compound & space group & case & theory & result & lab value \\
\hline
MgCdAs4 & P21/c & - & G0W0@r²SCAN (with r²SCAN's spin-orbit coupling added) & calculated lowest direct G₀W₀ quasiparticle gap including SOC 0.88 eV; calculated minimum direct gap minus fundamental gap from G0W0 with spin-orbit coupling 0.00 eV & - \\
LuTa$_{3}$Re$_{3}$Os & R$\bar{3}$m & - & r2SCAN & mass density 18.38 g/cm3; formation energy with respect to competing phases 141 meV atom⁻¹; cohesive energy E$_{c}$ 7.70 eV/atom; DOS at E$_{F}$ 0.57 per eV per atom & - \\
NbNCl2 & C2/m & - & HSE06 & calculated band-gap energy 2.70 eV & - \\
Mn$_{2}$O$_{2}$(SeO$_{3}$) & P$\bar{1}$ & - & r²SCAN+U+rVV10 & mass density 4.43 g/cm3; formation energy with respect to competing phases 71 meV atom⁻¹ & - \\
MgIn$_{2}$SnAs$_{4}$(1 1 0) surface & I$\bar{4}$2m & - & r²SCAN+rVV10 & surface formation energy 0.74 J/m² & - \\
Li$_{3}$VSe$_{4}$ & P$\bar{4}$3m & - & r²SCAN+rVV10 & modulus of rigidity 5 GPa; E-modulus 12 GPa & - \\
Ga$_{31}$BiAs$_{8}$P$_{24}$ & R3m & - & r²SCANh & mass density 4.57 g/cm3 & - \\
Lu$_{16}$O$_{23}$ & P1 & - & r2SCAN & magnetization M 0.00 μB/atom & - \\
YScC & F$\bar{4}$3m & - & r2SCAN & formation energy -0.46 eV/atom & - \\
K2Li2NbAlAs4 & C222 & - & r2SCAN & formation energy -0.70 eV/atom & - \\
ScIn7Ge7O24(CO4) & P1 & (100) surface & r2SCAN & surface formation energy 1.03 J/m² & - \\
Al4CO4 & I-4 & - & r2SCAN & average volume per atom 11.7 Å^3/atom & Al4CO4 (Cmc21): volume = 12.46 Å³/atom (diffraction) \\